Computed values

## Ga2S2Te (I41md, tetragonal)
PET-OMat-S (machine-learned potential) results
volume per atom: 27.0 A^3/atom

## shandite-type Co3Sn2S2, ferromagnetic configuration
PBEsol results
volume per atom: 15.0 A^3/atom
measured: Co3Sn2S2 (R-3m): volume = 15.54 Å³/atom (diffraction)

## TiMo (Cmmm, orthorhombic), biaxially strained by -0.5% in the (001) plane
PET-OMat-S (machine-learned potential) results
volume per atom: 15.9 A^3/atom

## CdSnO2 (P4/nmm, tetragonal), 1.5 GPa
r2SCAN+D3(BJ) results
volume per atom: 15.4 A^3/atom

## ordered Hf0.25Ti0.75O2 (Cmmm, orthorhombic), biaxially strained by +3% in the (100) plane
GFN1-xTB (tight binding) results
volume per atom: 10.1 A^3/atom

## orthorhombic silicon diselenide, biaxially strained by +0.75% in the (001) plane
r2SCAN+D3(BJ) results
volume per atom: 28.4 A^3/atom
measured: unstrained SiSe2 (Ibam): volume = 28.25 Å³/atom (diffraction)

## HgCd3S2Se2 (Pmm2, orthorhombic)
PET-MAD-S 1.6+D3(BJ) (machine-learned potential) results
volume per atom: 26.8 A^3/atom

## HfZr2TiO8 (Pmm2, orthorhombic), 10 GPa
SevenNet-l3i5+D3(BJ) (machine-learned potential) results
volume per atom: 10.4 A^3/atom

## NbWO4 (I-4m2)
r²SCAN results
volume per atom: 11.2 A^3/atom

## PbCd2SSe2 (P-3m1, trigonal)
WC results
volume per atom: 23.6 A^3/atom

## Sc2In2GaN5 (R3m), +3% uniaxial strain along [0001]
PBEsol results
volume per atom: 11.6 A^3/atom

## TaNbCN (P4/mmm, tetragonal)
PBE results
volume per atom: 11.0 A^3/atom

## L10 NiFe (P4/mmm)
LDA results
volume per atom: 10.3 A^3/atom
measured: volume = 11.49 Å³/atom (diffraction)

## GaB3N3P (Pmm2), at 8 GPa
GFN1-xTB (tight binding) results
volume per atom: 9.8 A^3/atom

## ordered CdS0.75Se0.25 (Cm, monoclinic), biaxially strained by -4.5% in the (001) plane
PET-OMAD-S (machine-learned potential) results
volume per atom: 24.5 A^3/atom

## LiSbO2 (P4mm)
LDA results
volume per atom: 13.8 A^3/atom

## wurtzite AlAs (P63mc)
PBEsol results
volume per atom: 22.8 A^3/atom
measured: AlAs (F-43m): volume = 22.67 Å³/atom (diffraction)

## NiHgF3 (Pm-3m, cubic)
r²SCAN results
volume per atom: 13.0 A^3/atom

## In5Al2P5Sb2 (R3m, rhombohedral)
r²SCAN results
volume per atom: 26.7 A^3/atom

## InGa2N3 (P3m1, trigonal)
LDA results
volume per atom: 12.3 A^3/atom

## Ba2TiZrO6 (P4/mmm, tetragonal)
SevenNet-0 (machine-learned potential) results
volume per atom: 14.3 A^3/atom

## LiAlO2 (R-3m)
rigid-ion Morse (force field) results
volume per atom: 9.9 A^3/atom
measured: LiAlO2 (P41212): volume = 10.43 Å³/atom (345 K, diffraction)

## cubic PTO (Pm-3m, cubic)
TPSS results
volume per atom: 12.2 A^3/atom
measured: PbTiO3 (P4mm): volume = 12.66 Å³/atom (90 K, diffraction)

## MgAgAuSn (F-43m, cubic)
PET-OMAD-S (machine-learned potential) results
volume per atom: 18.9 A^3/atom